{"formula": "Ga2InPSb2", "sg": "P3m1, no. 156", "xc": "r²SCAN", "density of states within about 0.2 eV of the Fermi level [states/eV per atom]": 0.073}
{"formula": "wurtzite-derived Mg2PN3", "xc": "PET-OMat-S (machine-learned potential)", "volume [Å³/atom]": 11.0, "measured": "volume 10.87 Å³/atom (diffraction)"}
{"formula": "In2Zn2MgSe6", "sg": "P1, no. 1", "case": "(100) biaxial strain, ε = -1%", "xc": "MACE-MPA-0 (machine-learned potential)", "volume [Å³/atom]": 27.2}
{"formula": "Mo2WO8", "sg": "P-3m1, no. 164", "case": "(0001) biaxial strain, ε = -1.5%", "xc": "PBEsol+DMFT", "largest lasting moment of a d shell in the paramagnet [μB]": 0.105, "largest instantaneous moment of a d shell [μB]": 1.592, "mass enhancement of the quasiparticles": 1.078}
{"formula": "Al3Cu2Ta", "sg": "P4/mmm, no. 123", "case": "at the lattice parameters of TaCu2Zn3", "xc": "r²SCAN", "resistivity from phonons at 300 K (in the basal plane) [μΩ cm]": 17.37, "resistivity from phonons at 300 K (along c) [μΩ cm]": 22.15, "electron-phonon coupling constant λ": 0.438, "electrons' mean free path at 300 K [nm]": 8.531}
{"formula": "AuLuTe2", "sg": "R-3m, no. 166", "xc": "LAK", "calculated smallest direct gap [eV]": 1.753}
{"formula": "Ba2CN2Br2", "sg": "C2/m, no. 12", "case": "(001) biaxial strain, ε = -0.5%", "xc": "r²SCAN", "lattice constant a [Å]": 10.32, "lattice constant b [Å]": 4.658, "lattice constant c [Å]": 7.847, "density [g/cm³]": 4.204, "mean distance to the nearest neighbour [Å]": 2.262, "shortest distance from Br to its first shell of neighbours [Å]": 3.262}
{"formula": "PdCaO3", "sg": "Cmcm, no. 63", "xc": "PBEsol", "energy of formation [eV/atom]": -1.62}
{"formula": "SnAgCuY2", "sg": "Amm2, no. 38", "case": "pressurized to 6 GPa", "xc": "HSE06", "lowest optical phonon at the zone centre (negative if imaginary) [cm⁻¹]": 80.51}
{"formula": "Ir2P2TeS", "sg": "P2_1, no. 4", "xc": "r²SCAN", "mean electron mass [m_e]": 0.66}
{"formula": "NbPt2", "sg": "Immm", "case": "+0.8% biaxial strain in the (001) plane", "xc": "r2SCAN+SOC", "calculated band gap [eV]": 0.00}
{"formula": "Mg2FeH6 (magnesium iron hexahydride)", "sg": "Fm-3m, no. 225", "case": "pressurized to 5 GPa", "xc": "r²SCAN", "mean electron mass [m_e]": 0.92}
{"formula": "PdW8", "sg": "I4/mmm, no. 139", "xc": "PBEsol", "energy of formation [eV/atom]": 0.16}
{"formula": "GeHf3O8", "sg": "P2/m, no. 10", "xc": "r²SCAN", "volume [Å³/atom]": 11.6}
{"formula": "Ga3InP3As", "sg": "R3m, no. 160", "case": "(0001) biaxial strain, ε = -1%", "xc": "r²SCAN", "volume [Å³/atom]": 21.8}
{"formula": "HgCdSSe", "sg": "P3m1, no. 156", "xc": "r²SCAN", "energy of formation [eV/atom]": -0.51}